EAM (force field) predicts that tetragonal zirconium trialuminide (at a pressure of 8 GPa) has a volume of 16.9 Å³/atom. When ZrAl3 (I4/mmm) at ambient pressure is measured, the volume is 17.26 Å³/atom (diffraction).
Buckingham (force field) predicts that TiO2 (space group Pca21) (at 6 GPa) has a volume of 9.8 Å³/atom. In experiments on TiO2 (P42/mnm) at ambient pressure, the volume is 10.39 Å³/atom (300 K, diffraction).